At the SevenNet-l3i5 (machine-learned potential) level, Br3CsV in P6_3/mmc, No. 194 ((10-10) biaxial strain, ε_∥ = +4.5%, ε_⊥ = 0) (remark: not the ground state; without LO-TO splitting) shows a highest zone-center phonon of 206 cm-1.
When unstrained Si (diamond cubic, Fd-3m) is measured, the highest zone-centre phonon is 520 cm⁻¹ (single crystal, micro-Raman). At the GFN1-xTB (tight binding) level, β-tin Si (uniaxial strain ε = +2.4% along [110]) (remark: without LO-TO splitting) shows a highest zone-center phonon of 278 cm-1.